trigonal BaMg₂Bi₂ (P3̄m1, No. 164) | r²SCANh | volume per atom 34.2 Å^3/atom [measured: volume 33.63 Å³/atom (diffraction)]
monoclinic LuY₂PtC (C2/m, No. 12) | r2SCAN | volume per atom 21.1 Å^3/atom